Simulation summary

According to DFT (r2SCAN), Ti3Ta (Cmcm) has a volume of 17.4 Å³/atom. According to HSE03, HfNbAg (P4/nmm) has a volume of 19.0 Å³/atom. At the BLYP level, intermetallic BaZn (Pm-3m) (remark: doubtful: it relaxed to a cell whose proportions differ from the given one's by over 8%) shows a volume of 32.0 Å³/atom. At the DFT (r2SCAN) level, InBNP (P3m1) shows a volume of 13.9 Å³/atom. According to DFT (r2SCAN), CN2Zr4 (I4/mmm) has a volume of 14.2 Å³/atom. According to DFT (LDA), InN (F-43m) has a volume of 15.0 Å³/atom. When InN (P63mc) is measured, the volume is 15.39 Å³/atom (diffraction). According to DFT (LDA), YZrCu2Ga2 (P-6m2) has a volume of 17.0 Å³/atom. According to vdW-DF2, SrCdF4 (I41/a) has a volume of 15.9 Å³/atom.